{"formula": "BeSiAs2", "sg": "Pna21", "xc": "DFT (r2SCAN)", "lowest zone-center optical phonon frequency (negative if imaginary) [cm^-1]": 90.53}
{"formula": "Al2In3P2As3", "sg": "R3m", "xc": "DFT (PBEsol)", "remark": "doubtful", "average high-frequency dielectric constant": 11.45, "static refractive index n(0) averaged over directions": 3.384}
{"formula": "Hf3SiC", "sg": "Pm-3m", "xc": "DFT (PBEsol)", "remark": "doubtful; without LO-TO splitting", "highest-frequency Γ mode without LO–TO splitting [cm^-1]": 616}
{"formula": "Al3PdZr3Ge2", "sg": "P-62m", "xc": "DFT (PBEsol)", "formation energy per atom [eV per atom]": -0.74}
{"formula": "CaAlSnGe2", "sg": "Cm", "xc": "hybrid DFT (HSE06)", "atomic volume [A^3/atom]": 24.2}
{"formula": "TiScO", "sg": "P4/nmm", "xc": "DFT (PBEsol)", "lowest zone-center optical phonon frequency (negative if imaginary) [cm^-1]": 175.6}
{"formula": "AlScCO", "sg": "P63mc", "case": "+0.8% uniaxial strain parallel to [1-100]", "xc": "DFT (PBEsol)", "atomic volume [A^3/atom]": 11.6, "expt.": "unstrained AlScCO (R-3m): volume = 11.55 Å³/atom (293 K, diffraction)"}
{"formula": "SnHfZn2O6", "sg": "R3", "xc": "DFT (PBEsol)", "lowest zone-center optical phonon frequency (negative if imaginary) [cm^-1]": 112.1}
{"formula": "Ni2FeTe4", "sg": "C2/m", "xc": "r2SCAN+rVV10", "atomic volume [A^3/atom]": 19.6}
{"formula": "CuBSSe", "sg": "Cc", "xc": "DFT (r2SCAN)", "formation energy per atom [eV per atom]": -0.32}
{"formula": "LaCu", "sg": "R-3m", "xc": "rSCAN", "formation energy per atom [eV per atom]": -0.12}
{"formula": "W2SiGe", "sg": "Pmmm", "case": "fixed Ti2SiGe cell", "xc": "PET-OMAD-S (machine-learned potential)", "remark": "without LO-TO splitting", "highest-frequency Γ mode without LO–TO splitting [cm^-1]": 298}
{"formula": "Cd4S3Se", "sg": "Cm", "xc": "DFT (r2SCAN)", "average Cd-site bond length (4 nearest neighbors) [Å]": 2.574}
{"formula": "sphalerite ZnTe", "xc": "DFT (LDA)", "remark": "without LO-TO splitting", "highest-frequency Γ mode without LO–TO splitting [cm^-1]": 190, "expt.": "highest zone-centre phonon = 176.8 cm⁻¹ (inelastic neutron scattering at room temperature)"}
{"formula": "TiTa2C3", "sg": "Immm", "xc": "hybrid DFT (HSE06)", "remark": "doubtful: it includes the strain energy of another functional's geometry", "formation energy per atom [eV per atom]": -0.89}
{"formula": "Ba4PoTe3", "sg": "Pm-3m", "xc": "DFT (PBEsol)", "atomic volume [A^3/atom]": 42.4}
{"formula": "Pd2PtTi", "sg": "Cmcm", "case": "fixed TiPtNi2 cell", "xc": "DFT (r2SCAN)", "electrical resistivity at 300 K [micro-ohm cm]": 18.5}
{"formula": "PbFe2S4", "sg": "I4/m", "xc": "DFT (r2SCAN)", "average electron effective mass [m₀]": 0.78}
{"formula": "Sn2YMg", "sg": "P4/mmm", "case": "shear strain of +1.5% between the [001] and [110] directions", "xc": "SCAN", "density of states within about 0.2 eV of the Fermi energy [states/eV per atom]": 0.435, "mean Fermi velocity ⟨vF⟩ [10⁵ m/s]": 7.554, "E(ε) − E(0) [meV per atom]": 0.551, "shear stress σs [GPa]": 0.472}
{"formula": "PbAs2S4", "sg": "R-3m", "xc": "r2SCAN+rVV10", "remark": "without LO-TO splitting", "highest-frequency Γ mode without LO–TO splitting [cm^-1]": 307}
{"formula": "RuTi5", "sg": "Cmmm", "xc": "hybrid DFT (HSE06)", "atomic volume [A^3/atom]": 16.2}
{"formula": "Hg4SSe3", "sg": "P-4m2", "xc": "PET-OMAD-S (machine-learned potential)", "atomic volume [A^3/atom]": 27.9}
{"formula": "Hg2Cd4S3TeSe2", "sg": "Cm", "xc": "evGW0@r2SCAN", "calculated bandgap energy [eV]": 0.79}
{"formula": "Nb3Ge5As", "sg": "C2", "xc": "hybrid DFT (HSE06)", "atomic volume [A^3/atom]": 16.0}
{"formula": "Rh3K3Te5Se", "sg": "Cm", "xc": "DFT (PBEsol)", "remark": "doubtful", "static dielectric constant ε0": 18.4}
{"formula": "Sc2LaSi6", "sg": "P6/mmm", "xc": "AM05+SOC", "remark": "doubtful", "density of states within about 0.2 eV of the Fermi energy [states/eV per atom]": 0.505}
{"formula": "Co2NiAl3", "sg": "P4/mmm", "xc": "DFT (LDA)", "density of states within about 0.2 eV of the Fermi energy [states/eV per atom]": 0.561}
{"formula": "GaSe", "sg": "Cm", "xc": "evGW0@r2SCAN", "calculated bandgap energy [eV]": 1.73, "expt.": "GaSe (P-6m2): band gap = 2.03 eV (300 K, quoted from Bube 1960)"}
{"formula": "Al3FeTaZr", "sg": "R3m", "xc": "hybrid DFT (HSE06)", "formation energy per atom [eV per atom]": -0.40}
{"formula": "Y2H2ClI3", "sg": "P3m1", "xc": "rVV10", "average electron effective mass [m₀]": 0.97}
{"formula": "Zn3Ta", "sg": "P-6m2", "case": "fixed TaAu3 cell", "xc": "WC", "calculated bandgap energy [eV]": 0.00}
{"formula": "W2AgCuAl8", "sg": "P312", "xc": "MACE-MPA-0 (machine-learned potential)", "K0 [GPa]": 133}